{"compound": "TiPt7", "space_group": "No. 139", "method": "LAK", "density of electronic states g(E) within roughly 0.2 eV on either side of the Fermi level [states/eV per atom]": 0.867}
{"compound": "BaSrMnZn2As2O2", "space_group": "No. 107", "method": "DFT (PBEsol)", "density of electronic states g(E) within roughly 0.2 eV on either side of the Fermi level [states/eV per atom]": 0.356, "spin polarisation near the Fermi level [%]": -75.14, "largest local magnetic moment (spin contribution) [μB]": 3.946}
{"compound": "V2Mn", "space_group": "No. 139", "method": "DFT (PBEsol)", "density of electronic states g(E) within roughly 0.2 eV on either side of the Fermi level [states/eV per atom]": 0.479, "mean magnitude of the group velocity on the Fermi surface [10⁵ m/s]": 5.270}
{"compound": "Sr2Pt3AuPb4", "space_group": "No. 115", "method": "DFT (PBEsol)", "density of electronic states g(E) within roughly 0.2 eV on either side of the Fermi level [states/eV per atom]": 0.489}
{"compound": "FeB", "space_group": "Cmcm", "system": "+1.5% uniaxial strain along [010], other dimensions held", "method": "DFT-LDA", "density of electronic states g(E) within roughly 0.2 eV on either side of the Fermi level [states/eV per atom]": 0.862, "mean magnitude of the group velocity on the Fermi surface [10⁵ m/s]": 2.371, "spin polarisation near the Fermi level [%]": -54.90, "largest local magnetic moment (spin contribution) [μB]": 1.150, "magnetocrystalline anisotropy per atom (positive favours an easy axis over an easy plane) [meV per atom]": 0.029, "magnetocrystalline anisotropy energy density (positive for an easy axis) [MJ/m³]": 0.581, "measured": "unstrained FeB (Pnma): ordered moment 1.1 μB (for Fe, 4 K, magnetisation), magnetic anisotropy constant 0.4 MJ/m³ (an effective constant for the orthorhombic crystal, at room temperature)"}
{"compound": "CuZrP2", "space_group": "No. 129", "system": "at 3 GPa", "method": "DFT (r2SCAN)", "density of electronic states g(E) within roughly 0.2 eV on either side of the Fermi level [states/eV per atom]": 0.307}
{"compound": "MgPd4Pt4", "space_group": "No. 139", "method": "AM05", "density of electronic states g(E) within roughly 0.2 eV on either side of the Fermi level [states/eV per atom]": 1.221}
{"compound": "BiSbSe4", "space_group": "No. 12", "method": "DFT-LDA", "density of electronic states g(E) within roughly 0.2 eV on either side of the Fermi level [states/eV per atom]": 0.435}
{"compound": "Co2ZrSi2", "space_group": "No. 139", "system": "(100) plane strained biaxially by -1.5%", "method": "DFT (r2SCAN)", "density of electronic states g(E) within roughly 0.2 eV on either side of the Fermi level [states/eV per atom]": 0.458, "avg. in-plane stress (+ = tension) [GPa]": -6.027}
{"compound": "EuZnSbF", "space_group": "No. 129", "method": "PBEsol+SOC", "density of electronic states g(E) within roughly 0.2 eV on either side of the Fermi level [states/eV per atom]": 1.133, "largest local magnetic moment (spin contribution) [μB]": 6.576, "maximum on-site orbital magnetic moment (absolute value) [μB]": 0.208}
{"compound": "RuNi3", "space_group": "Pm-3m", "system": "on the lattice of RuPd3", "method": "rSCAN", "density of electronic states g(E) within roughly 0.2 eV on either side of the Fermi level [states/eV per atom]": 0.851, "mean magnitude of the group velocity on the Fermi surface [10⁵ m/s]": 2.750, "spin polarisation near the Fermi level [%]": -69.73, "largest local magnetic moment (spin contribution) [μB]": 2.163}
{"compound": "Au7Li", "space_group": "I4/mmm", "method": "DFT (PBEsol)", "density of electronic states g(E) within roughly 0.2 eV on either side of the Fermi level [states/eV per atom]": 0.264, "Hill shear modulus [GPa]": 31.96, "E_Hill [GPa]": 89.54, "c11 [GPa]": 178.6, "c12 [GPa]": 139.2, "c13 [GPa]": 135.0}
{"compound": "FePt6Zn", "space_group": "P4/mmm", "method": "rMS-RPBEl", "density of electronic states g(E) within roughly 0.2 eV on either side of the Fermi level [states/eV per atom]": 0.731, "spin polarisation near the Fermi level [%]": 10.29, "largest local magnetic moment (spin contribution) [μB]": 3.390}
{"compound": "Pd2CuSn", "space_group": "No. 123", "system": "at 2 GPa", "method": "DFT-LDA", "density of electronic states g(E) within roughly 0.2 eV on either side of the Fermi level [states/eV per atom]": 0.401, "mean magnitude of the group velocity on the Fermi surface [10⁵ m/s]": 6.780}
{"compound": "Zr2Si", "space_group": "No. 129", "method": "HSE12s", "density of electronic states g(E) within roughly 0.2 eV on either side of the Fermi level [states/eV per atom]": 0.564}
{"compound": "CoNiB2", "space_group": "Pmc21", "method": "mBEEF", "density of electronic states g(E) within roughly 0.2 eV on either side of the Fermi level [states/eV per atom]": 0.561}
{"compound": "MnPt2Al", "space_group": "Cmmm", "method": "DFT-LDA", "remark": "not the ground state", "density of electronic states g(E) within roughly 0.2 eV on either side of the Fermi level [states/eV per atom]": 0.521, "mean magnitude of the group velocity on the Fermi surface [10⁵ m/s]": 3.812, "spin polarisation near the Fermi level [%]": -22.19, "largest local magnetic moment (spin contribution) [μB]": 3.418}
{"compound": "HfAu4Ag", "space_group": "C2/m", "method": "GAM", "density of electronic states g(E) within roughly 0.2 eV on either side of the Fermi level [states/eV per atom]": 0.477}
{"compound": "TiMn2In", "space_group": "P4/mmm", "method": "TM", "remark": "doubtful", "density of electronic states g(E) within roughly 0.2 eV on either side of the Fermi level [states/eV per atom]": 0.457, "mean magnitude of the group velocity on the Fermi surface [10⁵ m/s]": 2.471, "spin polarisation near the Fermi level [%]": -39.64, "largest local magnetic moment (spin contribution) [μB]": 2.161}
{"compound": "ScPt2Cd", "space_group": "No. 123", "system": "at 20 GPa", "method": "WC+SOC", "density of electronic states g(E) within roughly 0.2 eV on either side of the Fermi level [states/eV per atom]": 0.240, "mean magnitude of the group velocity on the Fermi surface [10⁵ m/s]": 8.079}
{"compound": "Ru2RhNiAl4", "space_group": "No. 99", "method": "DFT (r2SCAN)", "remark": "doubtful", "density of electronic states g(E) within roughly 0.2 eV on either side of the Fermi level [states/eV per atom]": 0.459}
{"compound": "Mg2Sc2Ti", "space_group": "No. 139", "method": "MVS", "density of electronic states g(E) within roughly 0.2 eV on either side of the Fermi level [states/eV per atom]": 0.598}
{"compound": "B1-MoN", "space_group": "No. 225", "method": "WC", "density of electronic states g(E) within roughly 0.2 eV on either side of the Fermi level [states/eV per atom]": 0.865, "mean magnitude of the group velocity on the Fermi surface [10⁵ m/s]": 5.902}
{"compound": "GdIn2", "space_group": "No. 191", "method": "LDA (VWN)", "density of electronic states g(E) within roughly 0.2 eV on either side of the Fermi level [states/eV per atom]": 0.776, "mean magnitude of the group velocity on the Fermi surface [10⁵ m/s]": 3.590, "spin polarisation near the Fermi level [%]": -48.57, "largest local magnetic moment (spin contribution) [μB]": 6.980}